Calculated properties

Ge₂CO₆ [C222]; MACE-MPA-0 (machine-learned potential); softest optical mode frequency at q = 0 (negative if unstable) -168.1 cm⁻¹
Hf₄AuAgAl₆ [C2/m], +2% isotropic strain within the (001) plane; DFT (PBEsol); maximum distance from Ag to its first-shell neighbors 2.660 Å; lattice strain perpendicular to the (001) planes -1.154 %
tetragonal BaTiO₃, -0.75% isotropic strain within the (100) plane; PET-MAD-S 1.6 (machine-learned potential); cell volume per atom 13 Å³ per atom; vs measured: unstrained BaTiO3 (P4mm): volume = 12.85 Å³/atom (diffraction)
Hf₃Co₃Sb₄ [I4̄3d]; DFT (PBE); formation energy per atom -0.4 eV atom⁻¹
orthorhombic MnNiGe [Pnma], +1.2% uniaxial strain along [010]; DFT (PBE); maximum distance from Mn to its first-shell neighbors 3.176 Å
Co3Pd [P-3m1]; PET-OMat-S (machine-learned potential); softest optical mode frequency at q = 0 (negative if unstable) 24.73 cm⁻¹
Cs₃AgS [P6₃/mmc]; SevenNet-l3i5 (machine-learned potential) (remark: doubtful: it relaxed to a cell whose proportions differ from the given one's by over 8%); cell volume per atom 59 Å³ per atom
RbAgF₃ [Pm3̄m], I4/mcm before relaxation; SevenNet-0 (machine-learned potential); ν_VRH 0.362; longitudinal wave velocity of the polycrystalline aggregate 3.503 km s⁻¹; transverse wave speed cT in a polycrystalline solid 1.627 km s⁻¹; θD from elastic constants 210.5 K
spinel ZnCr₂S₄ [Fd3̄m]; DFT (PBEsol); cell volume per atom 17 Å³ per atom; vs measured: volume = 17.78 Å³/atom (diffraction)
Ge3N4 [I-43d], at 6 GPa; SevenNet-0 (machine-learned potential); cell volume per atom 11 Å³ per atom
AlNbO₄ [Pnc2]; MACE-MPA-0 (machine-learned potential) (remark: without LO-TO splitting); highest Γ-point phonon frequency 830 cm⁻¹
rock-salt CdS [Fm3̄m]; DFT (PBEsol); a-axis length 5.406 Å; density 6.076 g/cc; mean distance to the closest neighbouring atom 2.703 Å; vs measured: a = 5.464 Å (powder); CdS (wurtzite, zincblende): density = 4.82 g/cm³ (300 K)